Calculated properties

Ba2CoZnO2S2 [No. 156] (ε_biax = +3.6% in the (0001) plane) was studied in DFT (r2SCAN), where its atomic volume equals 22.0 A^3/atom.

Within DFT-LDA, V3Si2C2N3 [No. 160] is found to have a calculated energy band gap of 0.00 eV.

Within hybrid DFT (HSE06), ordered In0.25Al0.75As0.25Sb0.75 [No. 25] is found to have a calculated lowest direct bandgap of 1.210 eV.

Within evGW@r2SCAN, Cs3AlF6 (cesium aluminum fluoride) [No. 87] is found to have a calculated energy band gap of 11.04 eV.

LaScNb2Si2 (lanthanum scandium niobium silicide) [No. 46] was studied in r2SCAN+SOC, where its electronic density of states near the Fermi level (within about 0.4 eV) equals 0.679 states/eV per atom.

Within DFT (PBEsol), ScTlTe2O8 [P-3m1] is found to have an atomic volume of 18.1 A^3/atom.

C14H22Cl2Cu2N4O2 [No. 2] was studied in r2SCAN+D3(BJ) (remark: without LO-TO splitting), where its highest Γ-point phonon frequency equals 3256 cm^-1.

AuAsS [Pca21] (+3% biaxial strain in the (001) plane, other dimensions held) was studied in HSE06+D3, where its avg. NN distance rNN equals 2.315 Å, its min. As–1NN distance equals 2.263 Å and its longest As bond length in the first coordination shell equals 2.489 Å.

Within SevenNet-0 (machine-learned potential), Mn2FeAl2B2 (manganese iron aluminum boride) [No. 65] (remark: doubtful: it relaxed to a cell whose proportions differ from the given one's by over 8%) is found to have an atomic volume of 9.8 A^3/atom.

InGaAlSb3 (indium gallium aluminum antimonide) [No. 8] was studied in WC (remark: doubtful: the result may owe much to the strain of another method's geometry), where its calculated lowest direct bandgap equals 0.200 eV.

intermetallic Hf4Ni3Zn [No. 123] was studied in DFT (PBEsol), where its electronic density of states near the Fermi level (within about 0.2 eV) equals 0.768 states/eV per atom, its GH equals 45.90 GPa, its Young's modulus (Voigt–Reuss–Hill average) equals 125.2 GPa, its elastic tensor component C11 equals 212.2 GPa, its elastic tensor component C12 equals 123.8 GPa and its elastic tensor component C13 equals 127.5 GPa.

MnB2 [Pmmn] was studied in DFT (r2SCAN), where its electronic density of states near the Fermi level (within about 0.2 eV) equals 0.202 states/eV per atom, its degree of spin polarisation around EF equals -20.57 % and its largest atomic spin magnetic moment equals 1.030 μ_B. As measured, MnB2 (P6/mmm) has an ordered moment of 2.6 μB (powder, for Mn, neutron diffraction).

NbW2Al6 [C222] was studied in DFT (r2SCAN), where its volumetric mass density equals 7.338 g/cm³, its avg. NN distance rNN equals 2.642 Å, its cell length a equals 4.887 Å, its unit-cell parameter b equals 8.459 Å, its c-axis lattice parameter equals 6.815 Å and its average of the 10 shortest interatomic distances from the Nb site equals 2.779 Å.

intermetallic Pt3Ir2Co5 [No. 156] ((0001) biaxial strain, ε∥ = +2.25%, ε⊥ = 0) was studied in DFT (PBEsol), where its electronic density of states near the Fermi level (within about 0.2 eV) equals 1.239 states/eV per atom, its degree of spin polarisation around EF equals -23.54 %, its largest atomic spin magnetic moment equals 1.940 μ_B and its mean biaxial stress (tension positive) equals 13.22 GPa.

Within rVV10, C4H12AuN2O6 [C2/c] (on the lattice of C4H12CuN2O6) (remark: without LO-TO splitting) is found to have a highest Γ-point phonon frequency of 3324 cm^-1.

intermetallic Al6Sn5 [No. 167] was studied in r2SCAN+D3(BJ), where its hole eff. mass (directional harmonic avg.) equals 0.097 m0.

Within PET-OMAD-S (machine-learned potential), intermetallic Mg6Rh2Pt [No. 164] (ε_biax = -2% in the (0001) plane) is found to have an atomic volume of 16.1 A^3/atom.

intermetallic TiFe2In [No. 123] was studied in WC (remark: doubtful), where its magnetic moment per atom equals 0.29 μB/atom.

Within HSE06+D3, CO2 [No. 205] (pressure: 8 GPa) is found to have a cell length a of 5.050 Å, a volumetric mass density of 2.269 g/cm³, an avg. NN distance rNN of 1.157 Å, a min. C–1NN distance of 1.157 Å, a longest C bond length in the first coordination shell of 1.157 Å and a volume change of -29.10 %. In the lab, CO2 (cubic, Pa-3) at ambient pressure shows a = 5.64 Å. In the lab, CO2 (solid, Pa-3) at ambient pressure shows a density of 1595.2 kg/m³ (173.15 K, solid at equilibrium with its vapour).

α-Li3N was studied in DFT (PBEsol) (remark: doubtful), where its average high-frequency dielectric constant equals 5.942 and its isotropically averaged refractive index n(λ → ∞) equals 2.438. As measured, it has a refractive index of 2.12 (at 589 nm, only one index listed).

Sr2Mn4GaSi3 (strontium manganese gallium silicide) [No. 38] was studied in DFT (r2SCAN), where its magnetic moment per atom equals 0.96 μB/atom.

Within MACE-MPA-0 (machine-learned potential), Pd8AuGe2 [C2/m] (remark: without LO-TO splitting) is found to have a highest Γ-point phonon frequency of 227 cm^-1.

Cr2Se3 (chromium selenide) [No. 163] was studied in MS1 (remark: doubtful: it includes the strain energy of another functional's geometry), where its formation energy from the elements equals -0.73 eV per atom. Measurements on Cr2Se3 (γ) find a formation enthalpy of -246.7 kJ/mol (298.15 K, from Gibbs energy at 453 K and calorimetric entropies, electrochemical cell).

Cd3HgTe4 [Pm-3m] was studied in DFT (PBEsol), where its formation energy from the elements equals -0.21 eV per atom.

Within PET-OMat-S (machine-learned potential), TaW3Mo4Ru4Pt4 [No. 71] (ε_biax = -4.5% in the (001) plane) is found to have an atomic volume of 14.5 A^3/atom.

intermetallic Sc2Ni9Ga [No. 123] was studied in HSEsol (remark: doubtful), where its atomic volume equals 11.7 A^3/atom.

BaAg2HfSe4 (barium silver hafnium selenide) [No. 23] was studied in DFT (r2SCAN), where its calculated energy band gap equals 1.14 eV.

Within DFT (r2SCAN), Na6AsPS8 [No. 6] (-2% uniaxial strain parallel to [001]) is found to have a cell length a of 6.775 Å, a unit-cell parameter b of 8.599 Å, a c-axis lattice parameter of 7.176 Å, a volumetric mass density of 1.987 g/cm³, an avg. NN distance rNN of 2.330 Å and a min. P–1NN distance of 2.039 Å.

Within WC, Y4Ag3Zn [P4/mmm] (+2% biaxial strain in the (001) plane) is found to have an electronic density of states near the Fermi level (within about 0.2 eV) of 0.728 states/eV per atom.

Within PET-OMat-S (machine-learned potential), BaLaMn2S5 (barium lanthanum manganese sulfide) [No. 123] (pressure: 2 GPa) is found to have an atomic volume of 22.1 A^3/atom.

Within WC, intermetallic Y2Ag [No. 189] is found to have an electronic density of states near the Fermi level (within about 0.2 eV) of 0.809 states/eV per atom.

Within DFT (PBEsol), Cu3NiTe4 (copper nickel telluride) [No. 215] is found to have an electronic density of states near the Fermi level (within about 0.2 eV) of 0.637 states/eV per atom.